| crystal | space group | case | method | remark | result | expt. |
|---|---|---|---|---|---|---|
| zinc-blende SiGe | F-43m, #216 | external pressure of 4 GPa | MACE-MPA-0 (machine-learned potential) | - | volume per atom 20.7 Å³/atom | - |
| SiGe<sub>15</sub> | P3m1, #156 | - | DFT (r2SCAN) | - | volume per atom 22.6 Å³/atom | - |
| CsCd<sub>4</sub>P<sub>3</sub> | R-3m, #166 | - | DFT-PBEsol | - | volume per atom 25.3 Å³/atom | - |
| Fe<sub>2</sub>CoCu | P2/m, #10 | +3.6% isotropic strain within the (001) plane | LAK | - | density of states within about 0.2 eV of the Fermi energy 0.634 states/eV per atom; average v<sub>F</sub> 3.780 10⁵ m/s; near-E<sub>F</sub> spin polarization -60.95 %; maximum atom-resolved spin moment 3.042 Bohr magnetons | - |
| WSeTe | P-6m2, #187 | - | r2SCAN+D3(BJ) | - | volume per atom 22.9 Å³/atom | - |
| SnGeO4 | Cmmm | - | CHGNet 0.3.0 (machine-learned potential) | without LO-TO splitting | highest phonon wavenumber at q = 0 (without LO–TO splitting) 734 1/cm | - |
| CaSi<sub>6</sub>N<sub>8</sub> | Imm2, #44 | - | PBEsol+D3 | - | hole eff. mass (directional harmonic avg.) 1.475 mₑ | - |
| GaScN<sub>2</sub> | P3m1, #156 | using the GaAlN<sub>2</sub> cell parameters | DFT-PBEsol | - | static ε<sub>r</sub> 10.8 | - |
| η-MgZn<sub>2</sub> | - | - | PET-OMat-S (machine-learned potential) | - | formation energy -0.14 eV atom⁻¹ | formation enthalpy = -0.113 eV/atom (MgZn2 type (C14), 298 K) |
| W<sub>2</sub>MoGeSi<sub>5</sub> | Cm, #8 | - | DFT-PBEsol | doubtful | density of states within about 0.2 eV of the Fermi energy 0.106 states/eV per atom | - |
| Cu<sub>2</sub>SeBr<sub>2</sub> | Pmmm, #47 | external pressure of 1 GPa | r2SCAN+D3(BJ) | - | volume per atom 24.7 Å³/atom | - |
| Te<sub>3</sub>MoO<sub>12</sub> | Cmmm, #65 | - | PET-OMat-S (machine-learned potential) | - | lowest zone-center optical phonon frequency (negative if imaginary) -315.2 1/cm | - |
| BaFe<sub>2</sub>As<sub>2</sub>O<sub>8</sub> | R-3, #148 | - | DFT (r2SCAN) | - | maximum atom-resolved spin moment 3.660 Bohr magnetons | - |
| W | I4/mmm, #139 | - | DFT (LDA) | - | density of states within about 0.4 eV of the Fermi energy 0.763 states/eV per atom | - |
| Ba<sub>2</sub>TiMnO<sub>6</sub> | P4/mmm, #123 | - | DFT-PBEsol | not the ground state | maximum atom-resolved spin moment 2.647 Bohr magnetons | - |
| Zr<sub>2</sub>NbO<sub>6</sub> | P-3m1, #164 | +3% isotropic strain within the (0001) plane | PET-OMAD-S (machine-learned potential) | - | elastic strain energy 15.52 meV/atom; avg. in-plane stress (+ = tension) 7.785 GPa | - |
| ScInSi<sub>2</sub>O<sub>7</sub> | C2, #5 | - | r2SCAN0 | - | calculated E<sub>g</sub> 6.61 eV | - |
| SrCaZrTiO<sub>6</sub> | F-43m, #216 | - | DFT-PBE | - | lattice parameter a 8.053 Å; crystal density 4.615 g/cm^3; average nearest-neighbor distance ⟨d<sub>NN</sub>⟩ 2.145 Å | - |
| Ta<sub>3</sub>Al<sub>5</sub> | Pmmm, #47 | +1.2% isotropic strain within the (010) plane | DFT (r2SCAN) | - | maximum distance from Al to its first-shell neighbors 2.999 Å; relative change in the (010) interplanar spacing -1.223 % | - |
| TaNbO<sub>5</sub> | Cm, #8 | - | DFT-PBE | - | m<sub>e</sub>* 0.77 mₑ | - |
| IrPtCu6 | P-6m2 | - | PET-OMat-S (machine-learned potential) | - | lowest zone-center optical phonon frequency (negative if imaginary) 75.95 1/cm | - |
| A15 Nb<sub>3</sub>Ir | - | - | DFT-PBEsol | - | density of states within about 0.2 eV of the Fermi energy 0.661 states/eV per atom | - |
| BaSrO<sub>2</sub> | R-3m, #166 | -1.2% isotropic strain within the (11-20) plane | AM05 | - | volume per atom 18.8 Å³/atom | - |
| SiO<sub>2</sub> | I4<sub>1</sub>/amd, #141 | +4.5% isotropic strain within the (100) plane | non-SCC DFTB (tight binding) | - | volume per atom 8.7 Å³/atom | unstrained SiO2 (P3121): volume = 12.58 Å³/atom (diffraction) |